Q: What does DFT (r2SCAN) give for intermetallic RhPdSn (space group Pnma, no. 62)?
A: The net moment is 0.0 μB/atom.

Q: What does rev-vdW-DF2 give for 2H-TaS2?
A: The volume is 20 Å³/atom.
When TaS2 (P63/mmc) is measured, the volume is 19.18 Å³/atom (diffraction).

Task: estimate the hybrid DFT (HSE06) result for the mercury zinc telluride HgZn3Te4 (space group I-42m, no. 121).
Answer: calculated least direct gap 1.55 eV

Task: estimate the r2SCAN+rVV10 result for the potassium indium sulfide KIn5S8 (space group Cm, no. 8).
Answer: density 4.39 g/cm³, energy above competing phases -6 meV/atom and cohesive energy 3.66 eV/atom